DFT results

DFT-r2SCAN run on NbRh2Pd (R-3m, no. 166) (remark: the crystal is unstable) finished: exothermicity of reaction with solid S = 1.55 eV per S atom
DFT-r2SCAN run on CuCr3Se5 (Pna21, no. 33) finished: D_calc = 5.69 g/cc, energy of cohesion = 3.69 eV/atom, density of states at the Fermi level = 0.054 per eV per atom
DFT-HSE06 run on Fe3GaO6 (Pna21, no. 33) finished: mean atomic volume = 10 A^3/atom
DFT-HSE06 run on kotoite-type magnesium orthoborate finished: computed band gap = 7.3 eV
DFT-r2SCAN run on SrPbHf2O6 (Pmn21, no. 31) finished: formation energy = -3.2 eV/atom
DFT-HSE06 run on SrLaAlTiO6 (F-43m, no. 216) finished: computed band gap = 4.5 eV
DFT-HSE06 run on ThVO3N (C2/m, no. 12) finished: elastic modulus E at the HSE06 level = 147 GPa, elastic shear modulus μ at the HSE06 level = 55 GPa, bulk modulus B = 160 GPa
DFT-r2SCAN run on superfluorous phase B (Mg10Si3O14F4) finished: mean atomic volume = 10 A^3/atom; vs measured: volume = 9.83 Å³/atom (diffraction)
r2SCAN+rVV10 run on cubic copper oxyselenite finished: mean atomic volume = 12 A^3/atom
PBE0 run on zircon-type hafnium silicate finished: computed direct gap E_g^dir = 8.40 eV, computed band gap with SOC = 8.02 eV, D_calc = 6.94 g/cc, energy relative to competing phases = -24 meV/atom; vs measured: density = 6.97 g/cm³ (hafnon (zircon type)); HfSiO4 (amorphous): band gap = 6.0 eV
DFT-r2SCAN run on ilmenite-type calcium metaplumbate (R-3, no. 148) finished: bulk modulus = 117 GPa
DFT-r2SCAN run on V12Cu3Ga5N4 (R3, no. 146), (12-32) face finished: γ_surf = 2.6 J m⁻²
r2SCAN+DMFT at 600 K with a fixed double counting run on Ti3Mn4AlH (Pmmm), double counting: fixed, bands: r2scan, kelvin: 600 finished: proportion of states on the magnetic ions at the poorer edge of the DMFT band gap, defined as 0 if the gap is absent or set by a broad band = 0.00 %
PET-MAD, harmonic, on a structure that the potential relaxed and DFT didn't run on W3Pb (Pmmn) finished: minimum optical mode frequency at Γ from a machine-learning force field (MLFF, imaginary modes negative) = -15 cm-1, ω_max(Γ) (MLIP, no LO-TO splitting) = 207 cm-1, lowest cell-doubling zone-boundary phonon frequency (MLIP, imaginary modes shown as negative) = -29 cm-1, largest imaginary phonon frequency from a machine-learning potential (given as negative, 0 if none) = -29 cm-1, phonon ω_max (MLIP) = 207 cm-1
r2SCAN+rVV10 run on TaOI2Br (C2/m, no. 12) finished: formation energy = -1.4 eV/atom
r2SCAN+DMFT at 600 K run on Cu5FeRh6O13 (P-6m2, no. 187), double counting: following, kelvin: 600 finished: proportion of states on the magnetic ions at the poorer edge of the DMFT band gap, defined as 0 if the gap is absent or set by a broad band = 1 %
r2SCAN+D4 run on orthorhombic Bi5O7I finished: mean atomic volume = 19 A^3/atom; vs measured: volume = 19.24 Å³/atom (diffraction)
DFT-r2SCAN run on NaHg2O2 (P-1, no. 2) finished: formation energy = -0.7 eV/atom
r2SCAN+rVV10 run on TiSn3Sb5 (P2221, no. 17), spin-restricted finished: mean atomic volume = 28 A^3/atom
DFT-r2SCAN run on WSi (Pnma) finished: mean atomic volume = 15 A^3/atom
DFT-r2SCAN run on ZnGeF4 (P-1, no. 2) finished: formation energy = -2.4 eV/atom
DFT-r2SCAN run on Mn2Rh4SnGe (P4/mmm, no. 123) finished: modulus of rigidity = 70 GPa, Young's modulus E = 188 GPa
DFT-r2SCAN run on Li4NbO5 (P1, no. 1) finished: formation energy = -2.4 eV/atom
DFT-r2SCAN run on CaIn2TiO6 (Pc, no. 7) finished: net magnetization = 0.0 μB/atom